DFT results

Q: What does AM05 give for Al4CdAs4Te in R3m, rhombohedral?
A: The volume is 25 Å³ per atom.

Task: estimate the PBEsol result for Zn2Be3O5 in R3m, rhombohedral.
Answer: volume 9 Å³ per atom

Q: What does r2SCAN give for PbS2 in I4/mcm?
A: The volume is 24 Å³ per atom.

Q: What does r2SCAN give for ScAuCs2H6 in Cm, monoclinic?
A: The volume is 22 Å³ per atom.

Q: What does TPSS give for SnSi7 in P-4m2, tetragonal (-1% equibiaxial strain in (001))?
A: The volume is 22 Å³ per atom.

Q: What does PBEsol give for Ti4HfC4 in I4/m?
A: The volume is 12 Å³ per atom.

Q: What does PBEsol give for Pt2MgSi2 in C2/m, monoclinic?
A: The volume is 16 Å³ per atom.

Task: estimate the r2SCAN+D3(BJ) result for Al2Ba2O5 in C2/m, monoclinic.
Answer: volume 14 Å³ per atom

Q: What does PBEsol give for In4Br3Cl in Cm, monoclinic?
A: The volume is 30 Å³ per atom.

Experiment gives RuO2 (P42/mnm) a volume of 10.46 Å³/atom (diffraction).
Q: What does r2SCAN+rVV10 give for CaCl2-type ruthenia?
A: The volume is 10 Å³ per atom.

Task: estimate the HSE06 result for Pb4Se2STe in Cm, monoclinic (ε_[001] = +2%, uniaxial).
Answer: volume 30 Å³ per atom

Q: What does PBEsol+D3(BJ)+U give for SnHgCd2S4 in Pmm2, orthorhombic?
A: The volume is 26 Å³ per atom.